C2H9Ag2N2S3Sb (Pc): calculated and measured properties

Volume. Calculations give 12.34 Å³/atom with r²SCAN+rVV10. Measurements give 12.58 Å³/atom (293 K, diffraction) and 12.54 Å³/atom (293 K, diffraction).